Computed values

compound & symmetry & system & experiment & theory & remark & result \\
\hline
tetragonal SrNiGa₆ & P4/mmm & - & - & r2SCAN meta-GGA & without LO-TO splitting & maximum zone-center phonon frequency (no LO-TO splitting) 247 1/cm \\
tetragonal Ti₅Te₄ & I4/m & at 1.5 GPa & - & r2SCAN+rVV10 & doubtful: the average over energy may be far from the value at the Fermi level itself, and can even change the other way & electronic density of states near the Fermi level (within about 0.2 eV) 0.702 states/eV per atom \\
PdSe2F2 & P-1 & - & - & rev-vdW-DF2 & - & calculated direct band gap 0.399 eV \\
tetragonal Rb₂SnH₅F & I4mm & - & - & DFT (PBEsol) & - & optical absorption threshold at 10 per micron 4.342 eV; optical reflectivity at a wavelength of 589 nm 9.541 %; optical constant n at 589 nm 1.894; extinction coefficient κ (λ = 589 nm) 0.001; optical constant n at 193 nm 1.914; extinction coefficient κ (λ = 193 nm) 1.297 \\
Y3Co2Sn4 & P-6 & - & - & PET-OMat-S (machine-learned potential) & - & V/N 22 Å³ per atom \\
orthorhombic Ti₄N₃O & Cmmm & on the lattice of Ti4C3O & - & BLYP & - & electronic density of states near the Fermi level (within about 0.2 eV) 0.415 states/eV per atom \\
rhombohedral Au₂Cu₃ & R-3m & - & - & r2SCAN meta-GGA & - & V/N 14 Å³ per atom \\
tetragonal K₂CdGeO₄ & I-4 & - & - & r2SCAN meta-GGA & - & C33 45.74 GPa; C44 25.32 GPa; polycrystalline Poisson's ratio ν (Hill average) 0.364; polycrystalline P-wave velocity 4.269 km s⁻¹; transverse elastic wave velocity in the polycrystal 1.974 km s⁻¹; Debye temperature from elastic constants 259.2 K \\
cubic CrNiSn & F-43m & - & - & WC & not the ground state & electronic density of states near the Fermi level (within about 0.2 eV) 1.148 states/eV per atom; avg. Fermi velocity v_F 1.283 10⁵ m/s; spin polarization near E_F 66.64 %; max. atomic spin moment m_s 2.193 Bohr magnetons \\
tetragonal V₅CuCo₄ & P4/mmm & - & - & PET-OMat-S (machine-learned potential) & without LO-TO splitting & maximum zone-center phonon frequency (no LO-TO splitting) 286 1/cm \\
tetragonal UCuP₂ & P4/nmm & - & - & DFT (PBEsol) & - & formation energy -0.6 eV atom⁻¹ \\
cubic In₇Te & Fm-3m & -1.5% uniaxial strain along [110] & - & r2SCAN+SOC & doubtful: the k-mesh, or the interpolation on it, may be too coarse & electronic density of states near the Fermi level (within about 0.2 eV) 0.358 states/eV per atom \\
orthorhombic BaInCuS₃ & Cmcm & - & - & MS2 & doubtful: it includes the strain energy of another functional's geometry & formation energy -1.1 eV atom⁻¹ \\
tetragonal ZrNiGe₄ & P4/mmm & -1% biaxial strain in the (001) plane & - & DFT (PBEsol) & - & calculated band gap E_g 0.0 eV \\
Pt2Si & I4/mmm & - & volume = 15.49 Å³/atom (diffraction) & DFT (PBEsol) & - & V/N 15 Å³ per atom \\
trigonal Co₈NiAg & P3m1 & +3% biaxial strain in the (11-20) plane, other dimensions held & - & r2SCAN meta-GGA & - & calculated band gap E_g 0.0 eV \\
hexagonal InPbSb & P6₃mc & -3% biaxial strain in the (0001) plane & - & PET-OMAD-S (machine-learned potential) & - & V/N 30 Å³ per atom \\
rhombohedral Zr₇C₃N₄ & R-3m & - & - & DFT (PBEsol) & - & formation energy -1.5 eV atom⁻¹ \\
Zn3SnPb2As3Sb3 & Cm & - & - & r2SCAN meta-GGA & - & V/N 29 Å³ per atom \\
trigonal Fe₃RhPt₂ & P3m1 & - & - & r2SCAN meta-GGA & - & formation energy 0.0 eV atom⁻¹ \\
monoclinic ZrW₂NbC₄ & C2/m & - & - & DFT (PBEsol) & - & V/N 11 Å³ per atom \\
monoclinic Au₂GeO₃ & P2₁/m & - & - & rev-vdW-DF2 & - & V/N 14 Å³ per atom \\
tetragonal Ni₂Al₃ & I4/mmm & - & - & HSE06 hybrid DFT & - & V/N 13 Å³ per atom \\
monoclinic RuCo₂Ni & Cm & +1.5% biaxial strain in the (010) plane & - & DFT (PBEsol) & doubtful & E(ε) − E(0) 6.202 meV per atom \\